Calculated properties

r²SCAN run on Sr3Al2O6 (space group #15) finished: formation energy = -3.14 eV/atom; vs expt.: Sr3Al2O6 (Pa-3): formation enthalpy -844.79 kcal/mol (298 K)
r²SCAN run on rock-salt LaN (space group #225) finished: formation energy = -1.52 eV/atom; vs expt.: formation enthalpy -72 kcal/mol (298 K)
derived from the RPA on the spins' coupling (on r2SCAN+U's orbitals) run on Li5Fe7O12 (space group #10) finished: lead of the best antiparallel order over parallel spins by the RPA = 18 meV per magnetic atom
r2SCAN+rVV10 run on HfO2 (space group #137) finished: formation energy = -3.82 eV/atom; vs expt.: HfO2 (phase not stated): formation enthalpy -1113.7 kJ/mol
r²SCAN run on TiFePt2 (space group P4/mmm), (111) surface finished: work function = 4.82 eV
r²SCAN run on Sr3Ni4Zn4 (321) surface (space group #217), spin-restricted finished: surface energy = 0.98 J/m2
HSE run on Li3SrCuN2 (space group #74) finished: theoretical band gap = 1.11 eV
r²SCAN run on TiCoPt2 (space group P4/mmm) finished: largest atomic moment = 1.75 μB, magnetisation = 0.00 T, size of the spin polarisation at Fermi level = 0.00 %, lead of parallel spins over the best other order = -66 meV per magnetic atom
HSE run on ferroelectric RbH2PO4 finished: theoretical least direct gap = 7.16 eV
r²SCAN run on NaOCN (space group Cm) finished: volume = 13.7 Å³/atom
diffusion Monte Carlo on cohesion (with LDA's fixed nodes, against r2SCAN+rVV10) run on SiNF (space group #31) finished: correction by diffusion Monte Carlo to the cohesive energy = -0.06 eV per atom
r²SCAN run on YFe2Ge2 (space group #139) finished: density = 6.87 g/cm³, energy above competing phases = -27 meV/atom, cohesive energy = 4.72 eV/atom, states at Fermi level = 0.32 per eV per atom
r2SCAN+rVV10 run on PaV3O6 (space group #146) finished: shear modulus = 67 GPa, Young's modulus = 178 GPa
HSE run on MgZnO2 (space group P3m1) finished: theoretical least direct gap = 3.53 eV, density = 4.26 g/cm³, energy above competing phases = 42 meV/atom; vs expt.: MgZnO2 (alloy, P63mc): band gap 4.5 eV (film)
r²SCAN run on GaAlSb2 (space group #115) finished: formation energy = -0.25 eV/atom
r2SCAN+U run on CaFeO(AsO4) (space group #19) finished: formation energy = -2.11 eV/atom
r²SCAN run on CaLa2Ag4Zn2Al5 (space group #71) finished: bulk modulus = 74 GPa
r2SCAN+rVV10 run on AgCdGaTe3 (51-2) surface (space group #8) finished: surface energy = 0.38 J/m2
HSE run on Ba3SrO4 (space group #221) finished: theoretical band gap = 3.46 eV
r²SCAN run on Heusler Fe2TiGa (111) surface finished: surface energy = 1.91 J/m2
r2SCAN+rVV10 run on YPt2In (space group #194) finished: volume = 19.9 Å³/atom
r2SCAN+U+rVV10 run on Tl2Ni(H2P2O7)2·2H2O (space group #2) finished: shear modulus = 12 GPa, Young's modulus = 32 GPa
r²SCAN run on ZnAl2Se2S2 (space group #5) finished: net magnetic moment = 0.00 μB/atom
a photovoltaic cell's simulation (drift-diffusion, with HSE06's gap and AMSET on r2SCAN's bands) run on WMo3Se8 (space group P-6m2) finished: cell efficiency under the lamp = 13.4 %, fill factor under the lamp = 68 %, short-circuit current per watt under the lamp = 446 mA/W, open-circuit voltage under the lamp = 0.44 V